Calculated properties

Mg<sub>4</sub>Ta<sub>2</sub>Ni<sub>3</sub>Pd<sub>3</sub> [P4/mmm]; HSE06 hybrid DFT; average volume per atom: 14.8 Å³/atom
Hf2ZrCo [Cmc21], -0.8% uniaxial strain along [100]; DFT (PBEsol); average volume per atom: 18.6 Å³/atom
tetragonal yttrium pyrogermanate; DFT (PBEsol); average volume per atom: 13.0 Å³/atom; vs experiment: volume 13.01 Å³/atom (295 K, diffraction)
Cs2NaNbOF5 [I4mm], -0.5% uniaxial strain along [110]; r2SCAN meta-GGA; average volume per atom: 17.4 Å³/atom
K2Na2PoTe [P4/nmm]; r2SCAN meta-GGA; average volume per atom: 36.1 Å³/atom
Ag3Cu4 [I4/mmm], -1% biaxial strain in the (001) plane; DFT (PBEsol); average volume per atom: 13.6 Å³/atom
Fr<sub>2</sub>TeCl<sub>6</sub> [Fm-3m], (110) plane strained biaxially by +1.6%; r2SCAN meta-GGA; average volume per atom: 34.6 Å³/atom
Zr<sub>2</sub>MnZn [P4/mmm], pressure: 5 GPa; mBEEF; average volume per atom: 16.5 Å³/atom
chalcopyrite AgInSe2 [I-42d]; r2SCAN meta-GGA; average volume per atom: 28.1 Å³/atom; vs experiment: volume 27.27 Å³/atom (diffraction)
AuAg [P2<sub>1</sub>/m]; MACE-MPA-0 (machine-learned potential); average volume per atom: 18.0 Å³/atom
ordered ScCo<sub>2</sub>Sn<sub>0.5</sub>Ge<sub>0.5</sub> [P4/nmm]; r2SCAN meta-GGA; average volume per atom: 13.8 Å³/atom
HfIr6Sn [Cmmm], P4/mmm order; PET-MAD-S 1.6 (machine-learned potential); average volume per atom: 15.4 Å³/atom
BeZn2Se2Te [P3m1]; r2SCAN meta-GGA; average volume per atom: 22.7 Å³/atom
CuBiSb [I4mm]; rVV10; average volume per atom: 25.1 Å³/atom
Cs<sub>2</sub>SiS<sub>3</sub> [C2/m]; PET-OMat-S (machine-learned potential); average volume per atom: 35.1 Å³/atom
BaPdSe<sub>3</sub> [P6<sub>3</sub>/mmc]; N12; average volume per atom: 25.1 Å³/atom